DFT results

Compound, Space group, System, lab value, Theory, Remark, Result
anti-ThCr2Si2-type Er₂BiO₂, #139, -, -, CHGNet 0.3.0 (machine-learned potential), -, atomic volume 19 Å³ per atom
ordered Ba₀.₂₅Sr₀.₇₅O, #221, at 6 GPa, -, DFT-r2SCAN, without LO-TO splitting, highest Γ-point phonon frequency 326 cm-1
BaCd₄La, #216, -, -, BEEF-vdW, -, ΔHf -0.3 eV/atom
AuCN, #183, -, -, RPA@r2SCAN, -, ΔHf 0.5 eV/atom
CoRuAg, #107, -, -, DFT (LDA), -, atomic volume 13 Å³ per atom
Ca2AuP, Fm-3m, -, -, DFT-r2SCAN, without LO-TO splitting, highest Γ-point phonon frequency 198 cm-1
CdGaBiSe, R3m, -, -, AM05, -, average DOS within approximately ±0.2 eV of the Fermi level 0.036 states/eV per atom
chalcopyrite AgAlSe2, I-42d, +1% uniaxial strain along [100], -, r2SCAN+D4, -, "strain energy per atom 0.270 meV atom⁻¹; uniaxial stress (+ tensile, − compressive) 0.360 GPa"
CaPt₂BP, #107, on the lattice of CaCo2BP, -, MS-B86bl, -, average DOS within approximately ±0.2 eV of the Fermi level 0.319 states/eV per atom
WIr, #141, -, WIr (Pmma): volume 14.78 Å³/atom (diffraction), DFT-HSE06, -, atomic volume 15 Å³ per atom
WAlO₄, #65, +3.6% biaxial strain in the (010) plane, -, DFT-HSE06, -, calculated band gap Eg 0.0 eV
LiZnGe, #216, -, -, DFT-HSE06, -, lowest ω_opt(Γ) (< 0 if imaginary) 100.6 cm-1